First-principles data

## TiTaNi (Fmmm, #69)
HSE06 hybrid DFT results
computed band gap: 0.0 eV

## LaPdZnSi2 (I-4m2, #119)
HSE06 hybrid DFT results
computed band gap: 0.0 eV

## YScIn2N4 (R-3m, #166), at 15 GPa
HSE06 hybrid DFT results
computed band gap: 3.1 eV

## Cd3PBrI2 (Pm)
HSE06 hybrid DFT results
computed band gap: 2.1 eV

## NSe (C2/c), at 2 GPa
DFT-LDA results
computed band gap: 1.3 eV

## W4Nb3Mo (Cm, #8)
HSE06 hybrid DFT results
computed band gap: 0.0 eV

## La2Y2Ge2O (I4/mmm, #139)
HISS results
computed band gap: 0.0 eV

## wurtzite CdTe (P63mc), +1.5% shear strain between [11-20] and [1-100]
mBEEF results
computed band gap: 1.1 eV
experimental value: CdTe (P63mc): band gap = 1.47 eV (film, UV-Vis absorption)